DFT results

According to HSE, Ag2HgSnS4 (space group Pmn21) has a calculated bandgap of 1.03 eV. When it is measured, the band gap is 1.32 eV (wurtzite-stannite). According to HSE, Cu2CdSnSe2S2 (space group C2) has a calculated bandgap of 0.88 eV. At the r2SCAN+rVV10 level, CdZnSeS (space group R3m) shows a calculated bandgap of 1.63 eV. Experiment gives Cd0.5Zn0.5S0.5Se0.5 (wurtzite, P63mc) a band gap of 2.45 eV (film, 300 K, optical transmission). At the G0W0 with spin-orbit coupling level, rock-salt barium monoxide shows a calculated bandgap of 3.81 eV. In experiments on it, the band gap is 3.8 eV. At the an optimally tuned hybrid with spin-orbit coupling level, Tl2PbZrS4 (space group C2/c) shows a calculated bandgap of 1.35 eV. At the HSEsol level, BaCdGa4O8 (space group Imm2) shows a calculated bandgap of 4.08 eV. At the r2SCAN+rVV10 level, natroxalate (disodium oxalate) shows a calculated bandgap of 3.78 eV. At the optB86b-vdW level, CdI2-type germanium diiodide (space group P-3m1) shows a calculated bandgap of 1.91 eV. In experiments on it, the band gap is 2.59 eV (optical measurement). At the vdW-DF-cx level, RhBiSb (space group P21/c) shows a calculated bandgap of 0.00 eV. According to r²SCAN, Ba3(BO3)As (space group P63/mmc) has a calculated bandgap of 1.83 eV. According to G0W0 with spin-orbit coupling, BiGaTe (space group Pnma) has a calculated bandgap of 0.62 eV. At the DD-RSH-CAM level, Ca3BN3 (space group P4/mmm) shows a calculated bandgap of 1.76 eV. According to HSE, HP-bismuth(III) oxide (space group P31c) has a calculated bandgap of 2.58 eV. As measured, Bi2O3 (monoclinic alpha (JCPDS 71-2274), P21/c) has a band gap of 2.79 eV (powder, UV-vis diffuse reflectance). At the HSE level, Sc2ZrO5 (space group Pnma) shows a calculated bandgap of 4.93 eV. According to HSE, CuGeAsTe (space group Pca21) has a calculated bandgap of 0.39 eV. At the r²SCAN level, Sr3Ni4As4 (space group Immm) shows a calculated bandgap of 0.00 eV. According to HSE, MgCdZn2O4 (space group Pmn21) has a calculated bandgap of 2.64 eV. At the DD-r2SCANH with spin-orbit coupling level, MgCdSe2 (space group Pna21) shows a calculated bandgap of 3.17 eV. At the r²SCAN level, Hg4CdSe5 (space group I-4m2) (remark: without spin-orbit coupling) shows a calculated bandgap of 0.00 eV. At the HSE level, karrooite (MgTi2O5) (space group Cmcm) shows a calculated bandgap of 4.49 eV. Measurements on it find a band gap of 3.6 eV (298 K). At the HSE level, MgZn2Te3 (space group Cmc21) shows a calculated bandgap of 2.68 eV. According to DD-RSH-CAM with spin-orbit coupling, Tl8S3Cl2 (space group C2/m) has a calculated bandgap of 1.15 eV. According to r²SCAN, Au4Cd (space group I4/m) has a calculated bandgap of 0.00 eV. According to HSE, manganese metagermanate ilmenite has a calculated bandgap of 3.55 eV. At the HSE level, CsTlO2 (space group P63/mmc) shows a calculated bandgap of 2.11 eV. According to DD-RSH-CAM with spin-orbit coupling, chalcopyrite ZnSnP2 (space group I-42d) has a calculated bandgap of 1.72 eV. Experiment gives it a band gap of 1.45 eV (298 K). According to DD-r2SCANH with spin-orbit coupling, KU2P3O14 (space group Pbcn) has a calculated bandgap of 6.81 eV. According to r2SCANh, Ti2SnO6 (space group P-421m) has a calculated bandgap of 3.30 eV. At the HSE level, GeSi2O6 (space group C2/c) shows a calculated bandgap of 6.68 eV. According to r²SCAN, perovskite NdRhO3 (space group Pnma) (remark: 4f levels left out) has a calculated bandgap of 0.91 eV. According to r2SCANh, In2SnO5 (space group Cmcm) has a calculated bandgap of 2.85 eV. According to GW (G0W0@r2SCAN), KAlSb4 (space group Pnma) (start: r²SCAN) has a calculated bandgap of 0.88 eV.